Experimentally, IrGa3 (P42/mnm) has a formation enthalpy of -165 kJ/mol (298 K, direct synthesis calorimetry). We ran PBEsol on IrGa3 [P42/mnm] and found that its formation energy is -0.35 eV/atom.

When Na2Sr3 [P63/mmc] is calculated with r2SCAN, the formation energy is 0.04 eV/atom.

When NaMnBi [Cmcm, #63] is calculated with r²SCAN+rVV10, the formation energy is -0.28 eV/atom.

We ran r²SCAN+rVV10 on strontium bromide iodide [Pnma, #62] (remark: without LO-TO splitting) and found that its highest zone-center phonon is 139 cm-1.

We ran r2SCAN on BiPa2O2 [I4/mmm] and found that its density is 11.68 g/cm³, its energy above competing phases is -16 meV/atom, its cohesive energy is 6.61 eV/atom and its states at Fermi level is 0.87 per eV per atom.

When indium(I) iodide [Cmcm, #63] is calculated with r2SCAN, the hole mass in the lightest direction is 0.17 mₑ, the hole mass in the heaviest direction is 0.58 mₑ, the density-of-states mass of the holes is 0.77 mₑ, the holes' distance to the next band at their edge is 0.79 eV, the holes' least distance to the next band, among the states near their edge is 0.52 eV and the distance from the holes' edge to the other spin's is 0.00 eV.

We ran r2SCAN on Rb3LuF6 [C2/c] and found that its density is 4.43 g/cm³ and its cohesive energy is 4.73 eV/atom.

We ran r²SCAN, of the electrons alone, at long wavelengths on Ba₂Bi₂O₅ [Pbam, #55] and found that its refractive index is 2.500 and its birefringence is 0.058.